{"formula": "TaNb2VN4", "sg": "Pmm2", "case": "at 6 GPa", "xc": "r²SCAN", "a-axis length [Å]": 2.891, "cell length b [Å]": 5.627, "c-axis lattice parameter [Å]": 4.989, "theoretical density [g/cm³]": 9.691, "average nearest-neighbor distance ⟨d_NN⟩ [Å]": 2.159, "minimum first-shell coordination distance d_min of Ta [Å]": 2.150}
{"formula": "rock-salt YAs", "sg": "Fm-3m", "xc": "PBEsol+SOC", "theoretical band-gap energy [eV]": 0.00}
{"formula": "AlFe6Ge2", "sg": "P-62m", "xc": "r²SCAN", "mean density of states in a window of roughly ±0.2 eV centred on E_F [states/eV per atom]": 0.457, "spin polarisation near the Fermi level [%]": -52.30, "maximum local spin moment [μB]": 2.760}
{"formula": "ordered Mg0.5Cd0.5S", "sg": "P3m1", "case": "(10-10) in-plane biaxial strain of +2%, no out-of-plane cell relaxation", "xc": "LDA", "CBM effective mass [m_0]": 0.18}
{"formula": "GaY4Mg3", "sg": "P4/mmm", "case": "+4.5% (001) biaxial strain", "xc": "PET-OMat-S (machine-learned potential)", "elastic strain energy [meV per atom]": 16.88, "direction-averaged in-plane stress σ_ip (positive for tension) [GPa]": 2.415}
{"formula": "In2ScSiTe2", "sg": "C2/c", "case": "under an applied pressure of 1 GPa", "xc": "WC", "mean density of states in a window of roughly ±0.4 eV centred on E_F [states/eV per atom]": 0.380}
{"formula": "C2H2N6O4", "sg": "P21/c", "case": "under an applied pressure of 3 GPa", "xc": "LDA", "volume per atom [A^3/atom]": 9.1, "experiment": "C2H2N6O4 (P21/c) at ambient pressure: volume 11.47 Å³/atom (293 K, diffraction)"}
{"formula": "CeAsSb", "sg": "P4/nmm", "xc": "HSE12s+SOC", "remark": "doubtful", "mean density of states in a window of roughly ±0.2 eV centred on E_F [states/eV per atom]": 0.269}
{"formula": "Sc6Se5", "sg": "C2/m", "xc": "r²SCAN", "volume per atom [A^3/atom]": 21.3}
{"formula": "SnH3BCl5NSi", "sg": "P21/m", "xc": "rVV10", "volume per atom [A^3/atom]": 20.8}
{"formula": "Al4Ni3Ru", "sg": "P4/mmm", "xc": "HSE06", "elastic constant C33 [GPa]": 274.9, "elastic constant C44 [GPa]": 127.9, "ν (Hill average)": 0.269, "polycrystalline longitudinal sound velocity [km/s]": 6.974, "shear sound speed (polycrystalline) [km/s]": 3.919, "Debye temperature from elastic wave velocities [K]": 565.3}
{"formula": "AuCs2As", "sg": "Cmcm", "xc": "PBEsol", "remark": "without LO-TO splitting", "highest Γ-point phonon frequency [cm-1]": 206}
{"formula": "NaGaS2", "sg": "I-42d", "xc": "PET-OMAD-S (machine-learned potential)", "elastic constant C44 [GPa]": 20.43, "ν (Hill average)": 0.322, "polycrystalline longitudinal sound velocity [km/s]": 4.291, "shear sound speed (polycrystalline) [km/s]": 2.197, "Debye temperature from elastic wave velocities [K]": 259.2}
{"formula": "Sr2GeO4", "sg": "Fddd", "case": "+0.8% uniaxial strain along [100]", "xc": "PBEsol", "theoretical band-gap energy [eV]": 3.44}
{"formula": "Al3Cu2RhSc3", "sg": "P-62m", "xc": "r²SCAN", "a-axis length [Å]": 6.886, "c-axis lattice parameter [Å]": 3.694, "theoretical density [g/cm³]": 4.880, "average nearest-neighbor distance ⟨d_NN⟩ [Å]": 2.634}
{"formula": "hexagonal La2O3", "sg": "P-3m1", "case": "sheared by +3.6% between the [0001] and [1-100] axes", "xc": "r²SCAN", "remark": "doubtful", "CBM effective mass [m_0]": 1.31}